First-principles data

crystal & symmetry & case & method & volume [Å³/atom] & experiment \\
\hline
ordered W₀.₇₅Mo₀.₂₅Se₂ & No. 187 & - & rVV10 & 21.4 & - \\
BST 50/50 & No. 6 & - & vdW-DF-C09 & 12.3 & - \\
Fe₂Ge & No. 194 & - & PET-OMat-S (machine-learned potential) & 12.2 & - \\
3C-gallium monophosphide & - & - & MS2 & 20.7 & volume = 20.24 Å³/atom (diffraction) \\
MnCoNi6 & P4/mmm & - & GGA-PBEsol & 10.6 & - \\
ordered Sc₀.₅Al₀.₅N & No. 166 & - & GGA-PBE & 10.0 & - \\
InGa₂As₃ & No. 156 & - & GFN1-xTB (tight binding) & 24.7 & - \\
SrAs₂O₆ & No. 162 & - & r²SCAN & 12.5 & - \\
Ag4Cu3In3 & Amm2 & at 10 GPa & rev-vdW-DF2 & 16.3 & - \\
Al₃PAs₂ & No. 119 & - & SCAN & 22.0 & - \\
CsCl-type TlI & Pm-3m & - & DFT-LDA & 33.4 & volume = 36.99 Å³/atom (diffraction) \\
Au₂Zn & No. 227 & - & PET-MAD-S 1.6 (machine-learned potential) & 18.7 & - \\
AgCuAl₂ & No. 10 & +2.4% biaxial strain in the (001) plane & GGA-PBE & 15.7 & - \\
Pt6GeSi2 & P31m & +1.5% biaxial strain in the (0001) plane & r2SCAN+rVV10 & 15.1 & - \\
sudburyite (PdSb) & P63/mmc & started as P63/mmc & GGA-PBEsol & 20.1 & volume = 20.10 Å³/atom (diffraction) \\
W₂MoSi₆ & No. 21 & +1% biaxial strain in the (001) plane & PET-OMat-S (machine-learned potential) & 13.7 & - \\